Computed values

MgAu4 in I4/m, no. 87 by r²SCAN => V/N 17.4 Å³/atom
Ba3Sb2O3 in P63mc, no. 186 by r²SCAN => V/N 27.1 Å³/atom
WOs3B4 in P-6m2 by r²SCAN => V/N 10.5 Å³/atom
NiRhAs in P4/nmm, no. 129 by r²SCAN => V/N 13.1 Å³/atom; vs expt.: volume 13.05 Å³/atom (diffraction)
L21 Pd2HfAl by r²SCAN => V/N 16.3 Å³/atom
Ba2PdAg in Amm2, no. 38 by r²SCAN => V/N 33.4 Å³/atom
Ba3SrO4 in R-3m by r²SCAN => V/N 20.2 Å³/atom
ordered Ba0.5Sr0.5Pt in Pmmn, no. 59 by r2SCAN+rVV10 => V/N 27.4 Å³/atom